{"compound": "B2 titanium aluminide", "space_group": "Pm-3m", "method": "EAM (force field)", "volume [Å³/atom]": 17.6}
{"compound": "barium tin titanium oxide Ba2SnTiO6", "space_group": "P4/mmm", "system": "at 8 GPa", "method": "DFT (PBE)", "lattice constant a [Å]": 5.702, "lattice constant c [Å]": 4.048, "density [g/cm³]": 6.779, "mean distance to the nearest neighbour [Å]": 2.160}
{"compound": "PtSnV2Se8", "space_group": "P3m1", "method": "rev-vdW-DF2", "volume [Å³/atom]": 22.1}
{"compound": "Mn2CoNi intermetallic", "space_group": "Pmmm", "system": "biaxially strained by +2.25% in the (100) plane", "method": "DFT (PBE)", "density of states within about 0.4 eV of the Fermi level [states/eV per atom]": 1.231, "spin polarisation near the Fermi level [%]": -27.15, "largest spin moment on one atom [μB]": 2.746, "energy relative to the unstrained cell [meV/atom]": 4.668, "mean in-plane stress, positive in tension [GPa]": 4.417}
{"compound": "copper aluminum titanium oxide CuAlTi2O6", "space_group": "R3", "method": "rigid-ion Morse (force field)", "volume [Å³/atom]": 9.5}
{"compound": "indium gallium phosphide InGaP2", "space_group": "R3m", "system": "biaxially strained by -2% in the (0001) plane", "method": "DFT (PBE)", "volume [Å³/atom]": 22.9}
{"compound": "tin cadmium selenide SnCdSe2", "space_group": "P4/mmm", "method": "DFT (PBEsol)", "density of states within about 0.2 eV of the Fermi level [states/eV per atom]": 0.204}
{"compound": "2H-zinc(II) selenide", "system": "biaxially strained by -1.5% in the (0001) plane", "method": "HSE06@PBE", "theoretical band gap [eV]": 2.42, "expt.": "unstrained ZnSe (wurtzite, P63mc): band gap = 2.8 eV (0 K, direct)"}
{"compound": "indium aluminum nitride InAlN2", "space_group": "I-42d", "system": "biaxially strained by +1.2% in the (001) plane", "method": "PBEsol+D3(BJ)", "energy relative to the unstrained cell [meV/atom]": 2.056, "mean in-plane stress, positive in tension [GPa]": 2.244}
{"compound": "HfCoGa intermetallic", "space_group": "P-62m", "method": "optB88-vdW", "theoretical band gap [eV]": 0.00}
{"compound": "Pb3Hg3STe5", "space_group": "Pmmm", "method": "vdW-DF-cx", "theoretical band gap [eV]": 0.00}
{"compound": "Mg14SiSb", "space_group": "Amm2", "method": "DFT (PBE)", "density [g/cm³]": 2.278, "mean distance to the nearest neighbour [Å]": 3.090, "lattice constant a [Å]": 10.18, "lattice constant b [Å]": 6.426, "lattice constant c [Å]": 10.93, "mean distance from the Sb site to its 12 nearest neighbours [Å]": 3.156}
{"compound": "MoSTe", "space_group": "R3m", "system": "-1.2% biaxial strain in the (0001) plane", "method": "PBE+D3(BJ)", "energy relative to the unstrained cell [meV/atom]": 3.919, "mean in-plane stress, positive in tension [GPa]": -2.613}
{"compound": "HgTe", "space_group": "P63mc", "method": "DFT (LDA)", "volume [Å³/atom]": 34.4, "expt.": "HgTe (F-43m): volume = 34.01 Å³/atom (diffraction)"}
{"compound": "lanthanum neodymium oxide LaNdO3", "space_group": "P3m1", "system": "biaxially strained by +0.8% in the (0001) plane", "method": "DFT (LDA)", "lattice constant a [Å]": 3.835, "lattice constant c [Å]": 5.863, "density [g/cm³]": 7.362, "mean distance to the nearest neighbour [Å]": 2.351, "shortest distance from O to its first shell of neighbours [Å]": 2.273, "longest distance from O to its first shell of neighbours [Å]": 3.050}
{"compound": "ruthenium oxide Ru3O4", "space_group": "I4_1/amd", "system": "lattice fixed to that of Fe3O4", "method": "DFT (PBE)", "density of states within about 0.4 eV of the Fermi level [states/eV per atom]": 0.930, "spin polarisation near the Fermi level [%]": -13.91, "largest spin moment on one atom [μB]": 0.398}
{"compound": "MnFe3 intermetallic", "space_group": "Pm-3m", "method": "DFT (PBEsol)", "remark": "doubtful", "formation energy [eV/atom]": -0.03}
{"compound": "Ti2SiN4", "space_group": "Cc", "system": "lattice fixed to that of Ge2SiN4", "method": "DFT (PBEsol)", "theoretical band gap [eV]": 1.18}
{"compound": "SnGeSe4", "space_group": "P2/m", "system": "biaxially strained by +3% in the (100) plane", "method": "DFT (LDA)", "density of states within about 0.2 eV of the Fermi level [states/eV per atom]": 0.278, "mean in-plane stress, positive in tension [GPa]": 2.010}
{"compound": "CsKAgLaCl6", "space_group": "F-43m", "method": "DFT (r2SCAN)", "formation energy [eV/atom]": -2.10}
{"compound": "PZT 50/50", "space_group": "P4/mmm", "system": "at 9 GPa", "method": "DFT (LDA)", "hole mass (harmonic mean over directions) [m_e]": 0.369}
{"compound": "AuAg2", "space_group": "P-3m1", "method": "PET-OMAD-S (machine-learned potential)", "lowest optical phonon at the zone centre (negative if imaginary) [cm⁻¹]": 58.99}
{"compound": "lithium zirconium molybdenum oxide Li2ZrMoO6", "space_group": "R3", "method": "DFT (PBE)", "volume [Å³/atom]": 11.0}
{"compound": "Mg2Zn3Se2Te3", "space_group": "R3m", "method": "DFT (PBE)", "remark": "without LO-TO splitting", "highest zone-center phonon frequency [cm-1]": 307}